Calculated properties

According to DFT-r2SCAN, VCuI2F (space group No. 10) has a net spin moment of 0.6 μ_B/atom. According to PET-OMat-S (machine-learned potential), TaNbCN (space group No. 123) has an atomic volume of 11 Å3/atom. At the DFT-PBEsol level, Nb3WNi4Si4 (space group No. 6) shows an atomic volume of 13 Å3/atom. According to PET-OMAD-S (machine-learned potential), PtZnGe2 (space group No. 164) (remark: without LO-TO splitting) has an ω_max(Γ) of 248 cm⁻¹. At the MS2 level, Cd3ZnSe4 (space group No. 6) (remark: doubtful: it includes the strain energy of another functional's geometry) shows a formation energy from the elements of -0.6 eV per atom. According to rev-vdW-DF2, Hf3ZrS8 (space group No. 12) (+2% strain applied along the [001] axis) (remark: doubtful) has an electron band mass of 0.56 m₀. At the DFT-PBEsol level, CaFeF4 (space group I4/mcm) (-2.4% biaxial strain in the (001) plane) shows a largest local spin magnetic moment μ_spin of 3.647 μB, a strain energy Es of 7.838 meV/atom and a mean in-plane normal stress in the tension-positive convention of -3.716 GPa. At the rigid-ion Morse (force field) level, Ba2SnTiO6 (space group No. 225) (-3% strain applied along the [110] axis) shows a strain energy Es of 9.482 meV/atom and a uniaxial stress σ (positive in tension) of -7.690 GPa. At the DFT-r2SCAN level, L12 MnPt3 (space group Pm-3m) shows an atomic volume of 15 Å3/atom. In experiments on it, the volume is 14.83 Å³/atom (diffraction). At the PBE+U level, Mg4Ni6SbO12 (space group P1) shows an atomic volume of 16 Å3/atom. According to MS2, Nb3TaSi8 (space group C222) has an average DOS within approximately ±0.4 eV of the Fermi level of 0.302 states/eV per atom. According to DFT-PBE, TiAlNb5Ru7 (space group No. 38) (+3% strain applied along the [010] axis) has an atomic volume of 16 Å3/atom.